DFT results

| crystal | space group | system | theory | remark | result | expt. |
|---|---|---|---|---|---|---|
| copper indium tin oxide CuInSnO4 | Pmc2_1 | - | MACE-MPA-0 (machine-learned potential) | - | V/N 12 Å3/atom | - |
| intermetallic La3Al | Pm-3m | - | PBEsol | - | V/N 29 Å3/atom | - |
| HfGe2Si3N8 | C2 | ε_biax = -3% in the (001) plane, all other strains zero | PBEsol | - | E_strain 29.14 meV atom⁻¹; mean in-plane stress (negative in compression) -14.94 GPa | - |
| InB3N2P2 | P3m1 | - | LDA | doubtful: it includes the strain energy of another functional's geometry | E_form 0.3 eV/atom | - |
| indium(II) sulfide | P6_3/mmc | - | LDA | doubtful: it includes the strain energy of another functional's geometry | relative energy vs. the P-6m2 polymorph 0.27 meV atom⁻¹ | - |
| Hg2Cd4SeSTe4 | C2 | - | PBEsol | - | E_form -0.3 eV/atom | - |
| zinc-blende iron mononitride | F-43m | biaxial ε_∥ = +1.5%, (001) plane | LDA | - | V/N 9 Å3/atom | unstrained FeN (F-43m): volume 9.99 Å³/atom (diffraction) |
| CdPbO2 | P4mm | - | rev-vdW-DF2 | - | calculated smallest direct gap 0.793 eV | - |
| intermetallic Ni4PdCuSn2 | R-3m | - | revPBE | - | density of states within about 0.2 eV of the Fermi energy 0.630 states/eV per atom | - |
| Cu2CdSnTe4 | I-42m | - | r²SCAN | - | V/N 30 Å3/atom | - |
| Co2NiSn2S2 | C2/m | +1% uniaxial strain along [001] | MACE-MPA-0 (machine-learned potential) | - | E_strain 0.650 meV atom⁻¹; uniaxial stress σ (positive in tension) 1.310 GPa | - |
| intermetallic Ni3Pd3Sn2 | Pmm2 | keeping the Ni3Cu3Sn2 lattice | LDA | - | density of states within about 0.2 eV of the Fermi energy 0.467 states/eV per atom | - |
| zinc copper manganese oxide ZnCuMn4O8 | F-43m | - | MACE-MPA-0 (machine-learned potential) | - | lowest optical phonon frequency at Γ (imaginary shown as negative) -283.6 cm-1 | - |
| Sn2GeSiO8 | P3m1 | - | MACE-MPA-0 (machine-learned potential) | without LO-TO splitting | highest-frequency Γ mode without LO–TO splitting 1046 cm-1 | - |
| ZrTiSiGe | Pmmm | - | PBE | - | E_form -0.5 eV/atom | - |
| cadmium diiodide | - | sheet, +1% in-plane biaxial strain | vdW-DF2 | - | E_strain 1.098 meV atom⁻¹; avg. in-plane σ_2D (tension > 0) 0.290 N/m | - |
| CuGaSiO4 | Cc | -0.5% biaxial strain in the (001) plane | r²SCAN | - | V/N 11 Å3/atom | - |
| La2LuTaO7 | Cmmm | - | PBEsol | - | E_form -3.3 eV/atom | - |
| gallium aluminum nitride GaAl2N3 | Immm | - | GW (G0W0 from PBE) | - | calculated band gap 3.8 eV | GaAl2N3 (alloy, P63mc): band gap 4.87 eV (film, optical transmittance and reflectance) |
| thorium palladium germanide ThPd2Ge2 | I4/mmm | - | LDA | - | density of states within about 0.2 eV of the Fermi energy 0.450 states/eV per atom | - |
| ruthenium silicide RuSi2 | Fm-3m | - | SCAN | doubtful: it includes the strain energy of another functional's geometry | E_form -0.2 eV/atom | RuSi2 (phase not stated): formation enthalpy -16 kcal/mol (298 K) |
| tungsten rhenium sulfide WReS4 | P-6m2 | - | r²SCAN | - | density of states within about 0.2 eV of the Fermi energy 0.378 states/eV per atom; spin polarisation of the electronic states near the Fermi level 71.96 %; largest on-site spin moment 0.813 μB | - |
| B20 nickel monosilicide | - | - | PBE | - | B_0 180 GPa | bulk modulus 161 GPa (powder, diamond anvil cell XRD at room temperature) |
| CsCl-type CdGd | Pm-3m | - | PET-OMat-S (machine-learned potential) | without LO-TO splitting | highest-frequency Γ mode without LO–TO splitting 104 cm-1 | - |